DFT results

Crystal & Symmetry & System & experiment & Method & Remark & Result \\
\hline
HfZrGe2O8 & No. 6 & - & - & DFT (PBEsol) & - & hole mass (harmonic mean over directions) 3.506 m_e; energy of mixing from HfGeO4 and ZrGeO4 in the Pmn21 structure 0.093 meV/atom \\
rock-salt YBi & Fm-3m & - & formation enthalpy = -44 kcal/mol, or -0.954 eV/atom (NaCl type) & MACE-MPA-0 (machine-learned potential) & - & formation energy -0.9 eV/atom \\
hafnium zirconium silicide (HfZr7Si8) & No. 5 & - & - & DFT (PBE) & - & formation energy -0.9 eV/atom \\
Ni4Al3Sn intermetallic & No. 229 & neutral Al antisite on the Ni site, vs. pure elements, 32 atoms/cell & - & PET-OMat-S (machine-learned potential) & - & formation energy 1.9 eV \\
Al2AsSb & No. 160 & - & - & PBEsol+D3(BJ) & - & calculated band gap 0.4 eV \\
GaTeCl & - & sheet & - & DFT-LDA & - & electron affinity 4.3 eV \\
Ge4SSe2Te & No. 6 & neutral Te antisite on the S site, cell size N_atoms = 32 & - & rev-vdW-DF2 & - & calculated widest gap near the Fermi level 0.443 eV; calculated gap between filled and empty levels 0.443 eV \\
InTe & Fm-3m & (110) surface, 6.7 Å film & - & DFT (PBE) & - & density of states within about 0.2 eV of the Fermi level 0.525 states/eV per atom \\
CrCo3O8 & R-3m & sheet, 1 layer & - & PBE+D3(BJ) & - & net magnetic moment 0.3 μB/atom \\
SnGeS3 & No. 14 & sheet, layer number N = 1 & bulk SnGeS3 (P21/c): band gap = 2.23 eV & hybrid DFT (HSE06) & - & calculated band gap 2.6 eV \\
hafnium sulfide (HfS3) & No. 11 & sheet, 2L & - & DFT-LDA & - & ionization energy 6.0 eV \\
fluorite-type LuH2 & No. 225 & - & - & DFT (PBEsol) & - & density of states within about 0.4 eV of the Fermi level 0.193 states/eV per atom \\
In3PAsSb & No. 156 & - & - & DFT (PBEsol) & - & volume 29 Å³/atom \\
yttrium indium oxide (YInO3) & No. 12 & - & YInO3 (P63cm): volume = 13.86 Å³/atom (diffraction) & DFT (PBE) & - & volume 15 Å³/atom \\
TiSnS2Se2 & No. 156 & In replacing Sn, 1 out of 4 & - & optB88-vdW & - & density of states within about 0.4 eV of the Fermi level 0.266 states/eV per atom \\
LaNi2SiGe & No. 42 & - & - & DFT (PBE) & - & energy of mixing from LaNi2Ge2 and LaNi2Si2 in the I4/mmm structure 0.946 meV/atom \\
In2AsSb & No. 156 & neutral vacant In site (next to 3 As and 1 Sb), 36-atom supercell at +1% equibiaxial strain parallel to (0001), pure elements as reservoirs & - & revPBE & doubtful: it includes the strain energy of another functional's geometry & formation energy 2.6 eV \\
Si3C & P3m1 & (11-20) surface, 5.1 Å film & - & DFT (PBE) & - & calculated band gap 0.0 eV \\
K5Cl3Br2 & C2/m & S substituting for Cl (site 2 of 2), 16.7% S & - & DFT (PBE) & doubtful & largest spin moment on one atom 0.503 μB \\
Ti2SnN3Br & No. 123 & (1 1 0) surface, 10.8 Å thin film & - & DFT (PBE) & doubtful: it includes the strain energy of another functional's geometry & surface energy -0.6 J/m2 \\
lonsdaleite-type Sn & - & (0001) surface, 15.4 Å layer with hydrogen surface passivation & - & DFT (PBE) & - & work function 4.5 eV \\
tantalum sulfide (TaS2) & - & I replacing S in a sheet, 1 out of 24 & - & DFT (PBEsol) & - & density of states within about 0.4 eV of the Fermi level 0.524 states/eV per atom \\
MgW intermetallic & No. 65 & Cd replacing Mg, (010)-oriented, in-plane biaxial strain of -1%, 1 of 18 sites doped & - & PET-OMat-S (machine-learned potential) & - & substitution energy 0.2 eV \\
LuNi2B2C & I4/mmm & (100) surface, 6.9 Å film & - & DFT (PBE) & - & density of states within about 0.2 eV of the Fermi level 0.501 states/eV per atom \\